formula & space group & method & cell volume per atom [A^3/atom] & experiment \\
\hline
rhombohedral InGaAsBi & R3m & PET-OMAD-S (machine-learned potential) & 29.9 & - \\
monoclinic TaVH & Cm & PET-OMat-S (machine-learned potential) & 11.4 & - \\
orthorhombic Ta$_5$WC$_6$ & Cmmm & PET-OMAD-S (machine-learned potential) & 10.8 & - \\
VTaC2 & R-3m & MACE-MPA-0 (machine-learned potential) & 10.1 & - \\
paraguanajuatite (bismuth selenide) & - & SevenNet-l3i5+D3(BJ) (machine-learned potential) & 28.3 & volume 28.38 Å³/atom (diffraction) \\
triclinic SnSiGeO$_6$ & P1 & rigid-ion Morse (force field) & 16.2 & - \\
tetragonal ordered TiPtSi$_{0.5}$Ge$_{0.5}$ & P$\bar{4}$m2 & MACE-MPA-0 (machine-learned potential) & 17.5 & - \\
trigonal NbMoN$_2$ & P3m1 & r2SCAN meta-GGA & 10.4 & - \\
tetragonal Fe$_2$CoPd & P4/mmm & EAM (force field) & 12.4 & - \\
SrCaOsH6 & F-43m & PW91 & 11.5 & - \\
monoclinic ordered AlP$_{0.875}$Sb$_{0.125}$ & Cm & GFN1-xTB (tight binding) & 21.8 & - \\
tetragonal IrNiCuAl$_3$ & P4mm & DFT (PBE) & 13.1 & - \\
rhombohedral nickel subsulfide (Ni$_3$S$_2$) & R32 & r2SCAN meta-GGA & 13.1 & volume 13.50 Å³/atom (diffraction) \\
wurtzite boron phosphide & - & DFT (PBEsol) & 11.6 & BP (F-43m): volume 11.77 Å³/atom (diffraction) \\
BaCaTiRuO6 & Pmmm & DFT (PBE) & 12.5 & - \\
zinc-blende Si$_{0.5}$Ge$_{0.5}$ & F$\bar{4}$3m & MS2 & 21.4 & - \\
rhombohedral AlInO$_3$ & R3c & DFT (PBEsol) & 10.2 & - \\
hexagonal zinc telluride & P6$_3$mc & PET-OMAD-S+D3(BJ) (machine-learned potential) & 27.0 & volume 27.59 Å³/atom (diffraction) \\
trigonal Hf$_3$MoW$_2$N$_6$ & P3 & DFT (PBE) & 11.7 & - \\
cubic gallium antimonide & - & rev-vdW-DF2 & 30.2 & - \\
trigonal PbSiGe$_2$ & P3m1 & DFT-LDA & 24.7 & - \\
B20 nickel monosilicide & - & DFT (PBEsol) & 11.2 & NiSi (Pnma): volume 12.10 Å³/atom (diffraction) \\
trigonal ordered Mg$_{0.5}$Hg$_{0.5}$Se$_{0.5}$Te$_{0.5}$ & P3m1 & DFT (PBEsol) & 30.9 & - \\
trigonal Zr$_3$CN$_2$ & P$\bar{3}$m1 & SevenNet-0 (machine-learned potential) & 12.6 & - \\
orthorhombic ordered BaSi$_{1.5}$Ge$_{0.5}$ & Imm2 & PET-MAD-S 1.6 (machine-learned potential) & 26.4 & - \\
orthorhombic KBa₂AsBr₂ & Amm2 & DFT (PBE) & 39.2 & - \\
tetragonal ordered Al$_{0.5}$Ga$_{0.5}$P & P$\bar{4}$m2 & DFT (PBE) & 20.9 & - \\
triclinic Mg$_2$Zn$_2$Si$_4$P$_3$N$_5$ & P1 & DFT (PBE) & 13.9 & - \\
monoclinic ordered Hf$_{0.5}$Ti$_{0.5}$O$_2$ & C2 & DFT (PBEsol) & 12.6 & - \\
trigonal In$_5$GaP$_6$ & P31m & DFT (PBE) & 25.4 & - \\
Na2Ag2SeS & P4mm & DFT-LDA & 19.2 & - \\
1T-vanadium disulfide & P$\bar{3}$m1 & rev-vdW-DF2 & 16.7 & - \\